Calculated properties

Q: What does DFT-PBEsol give for CuTaMg$_{2}$ in I4/mmm, No. 139 (remark: without LO-TO splitting)?
A: The top zone-centre optical mode is 303 cm-1.

Task: estimate the DFT-PBEsol result for CdSc$_{2}$Se$_{4}$ in Fd$\bar{3}$m, No. 227 (remark: without LO-TO splitting).
Answer: top zone-centre optical mode 297 cm-1

Task: estimate the OFR2 result for HfZnO$_{3}$ in R$\bar{3}$, No. 148 (remark: doubtful).
Answer: hole effective mass (harmonic mean over directions) 1.624 mₑ

Q: What does rVV10 give for SO$_{2}$ in P1, No. 1 (P = 2 GPa)?
A: The minimum optical phonon frequency ω$_{min}$ at the Γ point (imaginary modes negative) is 74.49 cm-1.

Q: What does DFT (LDA) give for Ca$_{2}$SiO$_{4}$ in Fddd, No. 70?
A: The hole effective mass (harmonic mean over directions) is 1.492 mₑ.

Q: What does TM give for W3Al4 in I4/mmm (on the lattice of W3Si4)?
A: The density of states N(E) averaged over approximately E$_{F}$ ± 0.2 eV is 0.658 states/eV per atom.

Q: What does DFT-r2SCAN give for SnSi$_{2}$ in I4$_{1}$/amd, No. 141 (-2.25% biaxial strain parallel to (001)) (remark: without LO-TO splitting)?
A: The top zone-centre optical mode is 461 cm-1.

Q: What does DFT-PBEsol give for MgCdGe2As4 in I-4 (+2% uniaxial strain along [100])?
A: The strain energy per atom is 1.613 meV/atom and the longitudinal stress in uniaxial tension (+) or compression (−) is 1.067 GPa.

Q: What does DFT-PBEsol give for Zn$_{2}$SrGe$_{2}$ in P$\bar{3}$m1, No. 164?
A: The cell volume per atom is 22.1 Å^3/atom.

Task: estimate the PET-MAD-S 1.6+D3(BJ) (machine-learned potential) result for HgBeS$_{2}$ in P$\bar{4}$m2, No. 115.
Answer: C$_{44}$ 39.58 GPa, VRH Poisson's ratio 0.317, polycrystalline longitudinal sound velocity 4.539 km/s, transverse elastic wave velocity in the polycrystal 2.349 km/s and θ$_{D}$ from elastic constants 292.4 K

When Bi0.5Na0.5TiO3 (rhombohedral perovskite, R3c) is measured, the band gap is 3.3 eV.
Task: estimate the HSE03+SOC result for Ti$_{2}$BiNaO$_{6}$ in R3, No. 146.
Answer: theoretical energy band gap 3.74 eV

Task: estimate the DFT-HSE06 result for Al$_{4}$InSb$_{4}$As in R3m, No. 160 (remark: without LO-TO splitting).
Answer: top zone-centre optical mode 359 cm-1